Calculated properties

Experimentally, InSe (P63/mmc) has a highest zone-centre phonon of 227 cm⁻¹ (micro-Raman at room temperature). At the r²SCAN+D3(BJ)-ATM level, beta-InSe [P63/mmc] (remark: without LO-TO splitting) shows a maximum zone-center phonon frequency (no LO-TO splitting) of 228 cm⁻¹.
According to PBE+D3(BJ), GeSSe [P3m1] (remark: without LO-TO splitting) has a maximum zone-center phonon frequency (no LO-TO splitting) of 348 cm⁻¹.
When MgSiO3 (R-3) is measured, the highest zone-centre phonon is 802 cm⁻¹ (powder, 293 K, Raman spectroscopy). At the MACE-MPA-0 (machine-learned potential) level, MgSiO₃ [R32] (remark: without LO-TO splitting) shows a maximum zone-center phonon frequency (no LO-TO splitting) of 810 cm⁻¹.
At the PBE+D3(BJ) level, ZrMoS4 [P-6m2] (remark: without LO-TO splitting) shows a maximum zone-center phonon frequency (no LO-TO splitting) of 426 cm⁻¹.
According to GGA-PBE, ordered Cs₀.₅Rb₀.₅Cl [P4/mmm] (ε_biax = +2% in the (001) plane, all other strains zero) (remark: without LO-TO splitting) has a maximum zone-center phonon frequency (no LO-TO splitting) of 136 cm⁻¹.
According to PET-OMat-S (machine-learned potential), CoBi₂GeO₆ [R3] (remark: without LO-TO splitting) has a maximum zone-center phonon frequency (no LO-TO splitting) of 613 cm⁻¹.
At the GGA-PBEsol level, B2 VRu [Pm3̄m] (remark: without LO-TO splitting) shows a maximum zone-center phonon frequency (no LO-TO splitting) of 90 cm⁻¹.
According to DFT-LDA, K₄SnS₄ [P4̄3m] (remark: without LO-TO splitting) has a maximum zone-center phonon frequency (no LO-TO splitting) of 336 cm⁻¹.
According to DFT-LDA, B2NP [P3m1] (remark: without LO-TO splitting) has a maximum zone-center phonon frequency (no LO-TO splitting) of 979 cm⁻¹.
At the GGA-PBEsol level, WAs2 [P6222] (remark: without LO-TO splitting) shows a maximum zone-center phonon frequency (no LO-TO splitting) of 237 cm⁻¹.
At the SevenNet-l3i5 (machine-learned potential) level, Ba₂ZrSnO₆ [P4/mmm] (remark: without LO-TO splitting) shows a maximum zone-center phonon frequency (no LO-TO splitting) of 725 cm⁻¹.
According to PET-OMAD-S (machine-learned potential), Al5P3As2 [R3m] (remark: without LO-TO splitting) has a maximum zone-center phonon frequency (no LO-TO splitting) of 450 cm⁻¹.